Calculated properties

According to PBE, a sheet of 1T-HfSe2 in P-3m1 (4 layers) has a VBM depth below vacuum of 5.46 eV.
At the PBE level, the Ca3SSe2(11-20) surface in P-6m2 (4.1 Å thick film) shows a CBM depth below vacuum of 2.79 eV.
According to MACE-MPA-0+D3(BJ) (machine-learned potential), gallium selenide (GaSe) in P-6m2 has a V/N of 24.6 A^3/atom. Measurements on it find a volume of 24.14 Å³/atom (diffraction).
At the CHGNet 0.3.0 (machine-learned potential) level, a (100) slab of tungsten titanium oxide (WTiO4) in I-4m2 (5.9 Å thick film) shows a surface formation energy of 0.55 J/m2.
According to LDA, LaNiBN in P4/nmm has a V/N of 12.4 A^3/atom. In the lab, it shows a volume of 13.29 Å³/atom (diffraction).
According to PBE+D3(BJ), a sheet of SnZnSe2 in R3m (3 layers) (remark: doubtful) has a work function of 3.99 eV.
At the PBE level, Al substituting for Co (site 2 of 2) in C14 TaCo2 in P63/mmc (1 in 24) (remark: doubtful) shows a total magnetic moment per cell of 6.46 μ_B.
According to PBE, W2Mo3 intermetallic in C2/m has a DOS near E_F (about ±0.2 eV) of 0.541 states/eV per atom.